Computed values

## NiSnSbF7 (space group No. 63)
PBE+U results
net moment: 0.2 μB per atom

## monoclinic CoGe, +1.5% isotropic strain within the (001) plane
PBE results
volume: 14 Å³ per atom

## Li2GeMoO6 (space group No. 148), strained +3% in shear between [11-20] and [1-100]
optB88-vdW results
energy relative to the unstrained cell: 3.071 meV/atom
shear stress: 3.319 GPa

## Pb3CdSSe3 (space group R3m), +1% biaxial strain in the (0001) plane
PBEsol results
hole mass (harmonic mean over directions): 0.195 m_e
energy relative to the unstrained cell: 1.219 meV/atom
mean in-plane stress, positive in tension: 0.786 GPa

## Sb2Te3 (space group No. 166)
PBE+D3 results
energy of formation: -0.1 eV per atom
measured: formation enthalpy -56.5 kJ/mol (rhombohedral, 298 K)

## Mo4Ti3ZrSi8 (space group No. 5), -2.25% uniaxial deformation along [100]
PBE results
calculated band gap: 0.0 eV

## CdSnO3 (space group Cm)
PBE+D3(BJ) results
remark: doubtful: the gap is so narrow that the bands may be crossed or inverted
calculated smallest direct gap: 0.043 eV
measured: CdSnO3 (Pnma): band gap 3.0 eV (powder)

## NiPd2CoFe2 (space group No. 38), +1.5% uniaxial deformation along [010]
EAM (force field) results
energy relative to the unstrained cell: 0.742 meV/atom
uniaxial stress, positive in tension: 1.284 GPa

## IrMoTi2Si4 (space group No. 6), -3% isotropic strain within the (001) plane
PET-MAD-S 1.6 (machine-learned potential) results
energy relative to the unstrained cell: 18.52 meV/atom
mean in-plane stress, positive in tension: -6.977 GPa

## NaCoF4 (space group Cmmm)
SCAN results
largest spin moment on one atom: 3.221 μB

## GaAl5N6 (space group No. 123)
LDA results
remark: doubtful
hole mass (harmonic mean over directions): 0.605 m_e

## 2H-GaCuO2 (space group No. 194)
GW (G0W0 from PBEsol) results
calculated smallest direct gap: 2.979 eV
measured: GaCuO2 (Pna21): band gap 1.47 eV (powder, diffuse reflectance absorption edge)

## MoWTe4 (space group No. 187)
LDA results
bulk modulus: 46 GPa

## Nb2O2F3 (space group C2/c)
PBEsol results
volume: 13 Å³ per atom
measured: volume 12.79 Å³/atom (296 K, diffraction)

## BaSrTi2O6 (space group Pm), +2.4% biaxial strain in the (100) plane, other dimensions held
rVV10 results
calculated smallest direct gap: 2.429 eV
measured: BaSrTi2O6 (alloy, Pm-3m): smallest direct gap 3.96 eV (film, optical transmittance)

## GeSi2N4 (space group No. 6), +1.5% uniaxial deformation along [010]
GFN1-xTB (tight binding) results
volume: 12 Å³ per atom

## BSb3As4 (space group No. 38), fixed BAl3As4 cell
PBEsol results
calculated band gap: 0.0 eV

## PtNiGe2 (space group Pmc21), -0.8% biaxial strain in the (001) plane
PET-OMat-S (machine-learned potential) results
energy relative to the unstrained cell: 0.763 meV/atom
mean in-plane stress, positive in tension: -1.012 GPa

## GaInN2 (space group No. 156)
PBE results
calculated band gap: 0.4 eV
measured: In0.5Ga0.5N (alloy, wurtzite, P63mc): band gap 1.75 eV (film, 295 K, optical absorption)

## InGaO3 (space group No. 161), +3% isotropic strain within the (0001) plane
CHGNet 0.3.0+D3(BJ) (machine-learned potential) results
volume: 12 Å³ per atom
measured: unstrained InGaO3 (P63/mmc): volume 11.42 Å³/atom (diffraction)

## AlYO3 (space group No. 148)
mBJ results
remark: doubtful
mean electron mass: 2.43 electron masses

## ThCr2Si2-type Pd2LaAs2
RPBE results
density of states within about 0.2 eV of the Fermi level: 0.349 states/eV per atom

## Ti4GeSi (space group P-6m2), at 6 GPa
PBE results
lattice constant a: 4.416 Å
lattice constant c: 5.276 Å
density: 5.446 g/cm³
mean distance to the nearest neighbour: 2.568 Å
mean distance from the Ti site to its first shell of neighbours: 2.787 Å

## wurtzite H4NF, +1% isotropic strain within the (0001) plane
HSE06@PBE results
calculated smallest direct gap: 8.480 eV